According to DFT-PBEsol, Y2CdSe4 (P3m1, #156) (at p = 1.5 GPa) has an electron effective mass m* of 0.74 m₀. At the DFT-PBEsol level, 2H-SiC (P63mc) (started as wurtzite) shows a formation energy per atom of -0.27 eV atom⁻¹. In the lab, SiC (cubic, F-43m) shows a formation enthalpy of -66.9 kJ/mol (298 K). At the DFT-PBEsol level, cubic perovskite strontium ferrate(IV) (Pm-3m, #221) (non-spin-polarized) (remark: doubtful) shows an electronic density of states near the Fermi level (within about 0.4 eV) of 1.200 states/eV per atom. At the optB88-vdW level, TaSiC2 (P-4m2, #115) shows a cell volume per atom of 12.5 Å3/atom. At the DFT (LDA) level, Na2TaNbO6 (Amm2, #38) (remark: doubtful: it includes the strain energy of another functional's geometry) shows a formation energy per atom of -2.87 eV atom⁻¹. According to DFT-PBE, potassium hexafluorostannate(IV) (P-3m1, #164) has a D_calc of 3.461 g cm⁻³, a mean nearest-neighbor separation of 2.192 Å, a lattice parameter a of 6.004 Å, a lattice constant c of 4.779 Å and an average nearest-neighbor distance at the 12-coordinate K site of 3.005 Å. According to GLLB-SC, In4AlP5 (Imm2) (at 4 GPa) has a theoretical bandgap of 2.19 eV. Experimentally, Al0.2In0.8P (P63mc) has a band gap of 1.8 eV (nanostructure, 300 K, broad cathodoluminescence peak assigned to the shell). At the DFT-PBE level, Hg2PBr (P3m1) shows a D_calc of 7.812 g cm⁻³, a mean nearest-neighbor separation of 2.731 Å, a lattice parameter a of 4.111 Å, a lattice constant c of 7.437 Å and an average nearest-neighbor distance at the 6-coordinate P site of 2.731 Å.